| crystal | symmetry | system | functional | remark | result | observed |
|---|---|---|---|---|---|---|
| ordered GeSe0.5Te0.5 | R3m, #160 | - | r2SCAN | - | lattice parameter a 4.059 Å; unit-cell edge length c 21.61 Å | - |
| Al6P5Sb | C2, #5 | (100) face, 5.9 Å thick film | HSE06 | - | mean nearest-neighbour distance 2.365 Å; distance between the top and bottom atomic planes of the slab 4.285 Å; closest atom–atom distance 2.329 Å | - |
| SrRh2 | P6_3/mmc, #194 | (10-10) face, 14.0 Å thick film | HSE06 | - | calculated energy gap 0.00 eV | bulk SrRh2 (Fd-3m): band gap 0 eV (a metal, no gap) |
| Cs2MgI4 | I4/mmm, #139 | (100) face, 11.6 Å thick film | PBEsol+D3 | - | CBM depth below vacuum 2.54 eV | - |
| Sc2PbZrO6 | R3 | neutral O vacancy (site 1 of 2), 30-atom cell | HSE06 | - | calculated max. energy gap near E_F 1.988 eV; calculated E_gap (HOMO-LUMO) 1.688 eV | - |
| HfCuZn | P-62m, #189 | (10-10) face, 5.8 Å thick film | r2SCAN+SOC | doubtful: it includes the strain energy of another functional's geometry | surface energy σ 2.33 J/m² | - |
| NiCN2 | Cmcm, #63 | substitutional P on the N site, substituted fraction x = 1/16 | HSE12s | doubtful | calculated max. energy gap near E_F 2.395 eV; total magnetic moment per cell 0.000 μ_B | - |
| NaIBr2 | P6_3/mmc, #194 | - | r2SCANh | - | calculated max. energy gap near E_F 2.080 eV; calculated E_gap (HOMO-LUMO) 2.080 eV | - |
| Mg3La | P6_3/mmc, #194 | (0001) face, 7.9 Å thick film | vdW-DF-C09 | doubtful | DOS within ~0.2 eV of E_F 0.904 states/eV per atom | - |
| Ba2NaLiTe2F2 | P-4m2, #115 | - | PET-MAD-S 1.6 (machine-learned potential) | - | cell volume per atom 26.2 Å3/atom | - |
| ordered Ga0.8Al0.2As | Cm, #8 | (010) face, 8.1 Å thick film | HSE06@PBE | - | CBM depth below vacuum 3.73 eV | - |
| La2AlGa | Cmcm | - | HSE12s | - | DOS within ~0.4 eV of E_F 0.492 states/eV per atom; G_Hill 37.66 GPa; isotropic Young's modulus in the Voigt–Reuss–Hill (VRH) scheme 92.68 GPa; highest phonon frequency at q = 0 for the cell used in the calculation 269.2 1/cm; polycrystalline Poisson's ratio ν (Hill average) 0.230; speed of sound (longitudinal, polycrystalline) 4.254 km s⁻¹ | - |
| Mg2VRh5B2 | P4/mbm | Ti substituting for V, 1 in 4 | PBEsol | - | DOS within ~0.4 eV of E_F 0.368 states/eV per atom; spin polarization around the Fermi energy 8.18 %; highest spin magnetic moment among all atomic sites 0.414 μ_B | - |
| La3YNi8 | Cm | neutral Ni vacancy (site 1 of 4), 36-atom cell | r2SCAN+rVV10 | - | DOS within ~0.4 eV of E_F 0.656 states/eV per atom | - |
| LuIrSn | P-62m | (10-10) surface, 12.9 Å film | HSE12 | doubtful: it includes the strain energy of another functional's geometry | surface energy σ 1.58 J/m² | - |
| ordered Ba0.75Sr0.25Mg2 | R3m, #160 | neutral Sr vacancy, 48-atom supercell | MS-PBEl | - | DOS within ~0.4 eV of E_F 0.859 states/eV per atom | - |
| Sc2Ta3C4 | C2/m | neutral Sc vacancy, 27-atom cell, from the pure elements | HSE06 | doubtful: it includes the strain energy of another functional's geometry | E_f 5.40 eV | - |
| InSbTe2 | R3m, #160 | - | B3PW91 | - | calculated max. energy gap near E_F 0.617 eV; calculated E_gap (HOMO-LUMO) 0.617 eV | - |
| Sc2IrPt | P4/mmm, #123 | (110) face, 9.1 Å thick film | PBEsol | - | surface energy σ 1.62 J/m² | - |
| Y3C | Immm, #71 | (010) face, 5.0 Å thick film | HSE12s | - | work function 2.62 eV | - |
| Ti2AlSn | P4/mmm, #123 | neutral Al vacancy, 32-atom supercell | r2SCAN | - | DOS within ~0.4 eV of E_F 0.738 states/eV per atom | - |
| Ru2PtAg | Cm | neutral Ru-on-Pt antisite, 36-atom cell, from the pure elements | r2SCAN+D3(BJ) | - | E_f 0.62 eV | - |
| Ru5Al6 | C2/m, #12 | neutral Ru self-interstitial, Al-rich limit, 33-atom supercell | PBEsol | doubtful: it relaxed to a cell whose proportions differ from the given one's by over 8% | E_f -0.15 eV | - |
| Ti3V5Cr16 | P-43m, #215 | - | MACE-MPA-0 (machine-learned potential) | - | incompressibility 186 GPa | - |